Calculated properties

With PBEsol, we obtain for a CaSrO$_{4}$(1 0 0) slab (No. 97) (slab thickness = 12.1 Å) an electron affinity (EA) of 1.35 eV. With rev-vdW-DF2, we obtain for Mo4SSe4Te3 (Pm) an average distance from Mo to its 6 nearest neighbors of 2.598 Å. Calculations on Fe2P-type Pd$_{2}$Si with PBEsol yield an average DOS within approximately ±0.4 eV of the Fermi level of 0.212 states/eV per atom. With PBEsol, we obtain for a Ti$_{2}$HfCN$_{2}$(10$\bar{1}$0) slab (No. 164) (slab thickness = 10.7 Å) an average DOS within approximately ±0.2 eV of the Fermi level of 0.374 states/eV per atom. Calculations on a 2D sheet of HfSSe (No. 156) (layer number N = 1) with r²SCAN (remark: doubtful: it includes the strain energy of another functional's geometry) yield a formation enthalpy of -1.68 eV per atom. With SevenNet-l3i5+D3(BJ) (machine-learned potential), we obtain for ZnI$_{2}$O$_{6}$ (No. 143) a wavenumber of the lowest-lying optical phonon at the Brillouin zone centre (negative if imaginary) of 93.25 cm-1. With AM05, we obtain for Pd$_{3}$Ni$_{3}$GeSi$_{2}$ (No. 143) an average DOS within approximately ±0.4 eV of the Fermi level of 0.274 states/eV per atom. With r²SCAN, we obtain for a NiAl$_{6}$(11$\bar{2}$0) slab (No. 166) (slab thickness = 7.1 Å) a calculated electronic band gap of 0.00 eV. Calculations on TiMoWReS$_{8}$ (No. 25) with PET-OMAD-S (machine-learned potential) (remark: doubtful: it includes the strain energy of another functional's geometry) yield a formation enthalpy of -0.86 eV per atom. Calculations on TiTaSi$_{4}$ (No. 51) with PW91 yield an average DOS within approximately ±0.4 eV of the Fermi level of 0.358 states/eV per atom. With optB88-vdW, we obtain for a 2D sheet of WMo$_{2}$S$_{2}$Se$_{4}$ (No. 8) (2 monolayers) (remark: doubtful) a valence band maximum below the vacuum level of 5.25 eV. Calculations on a 2D sheet of BiSb$_{3}$Se$_{6}$ with LDA yield an electron affinity (EA) of 5.22 eV. With r²SCAN, we obtain for hexagonal CdTe an a of 4.632 Å and a unit-cell edge length c of 7.597 Å. Experiment gives it a = 4.57, c = 7.47 Å (hexagonal). With PBEsol, we obtain for Hg substituting for Li in NaLiNb2O6 (R3) (1 in 4) a calculated widest gap in the density of states around E$_{F}$ of 2.448 eV and a calculated gap between the highest occupied and lowest unoccupied levels of 0.000 eV. Calculations on a wurtzite InSb(11$\bar{2}$0) slab (slab thickness = 4.6 Å) with PBE yield a valence band maximum below the vacuum level of 4.96 eV. As measured, InSb (F-43m) has an ionisation energy of 4.77 eV (photothreshold). With PBEsol, we obtain for Se substituting for Cl (next to 3 Hf and 3 N) in a sheet of HfZrN$_{2}$Cl$_{2}$ (1 of 8 replaced) a net spin magnetisation per cell of 1 μ_B and a maximum site-projected spin moment of 0.307 μ_B. With PBEsol, we obtain for a Fe$_{2}$Ni(0 1 0) slab (No. 71) (slab thickness = 5.1 Å) a γ$_{surf}$ of 2.74 J m-2. With PET-MAD-S 1.6 (machine-learned potential), we obtain for TaNbAsP (No. 44) an atomic volume of 16.7 Å³ per atom. With CHGNet 0.3.0 (machine-learned potential), we obtain for rhombohedral BaTiO$_{3}$ an atomic volume of 13.6 Å³ per atom. When BaTiO3 (R3m) is measured, the volume is 12.83 Å³/atom (diffraction). With HSE06, we obtain for the (100) surface of CsAlBr4 (Pnma) (12.6 Å film) an electron affinity (EA) of 2.10 eV. With revTPSS, we obtain for the neutral Al vacancy (site 1 of 4) in InAl$_{4}$Sb$_{5}$ (No. 8) (30-atom host supercell, chemical potentials taken from the elemental phases) (remark: doubtful: it includes the strain energy of another functional's geometry) a defect formation enthalpy ΔH$_{f}$ of 2.46 eV. Calculations on Mg$_{3}$ZnGe$_{4}$Te$_{12}$ (No. 6) with PBEsol yield a mass per unit volume of 5.641 g/cm^3, an avg. NN distance r$_{NN}$ of 2.772 Å, an a of 9.936 Å, a b of 4.298 Å, a unit-cell edge length c of 13.51 Å and a β angle of the conventional unit cell of 90.01 deg. With LDA, we obtain for a 2D sheet of WSSe (No. 160) (2 monolayers) (remark: doubtful) an electron affinity (EA) of 4.82 eV. With PBEsol, we obtain for the (100) surface of alpha-cristobalite SiO2 (P41212) (5.0 Å film) a valence band maximum below the vacuum level of 8.57 eV. In experiments on SiO2 (amorphous), the ionisation energy is 9.4 eV.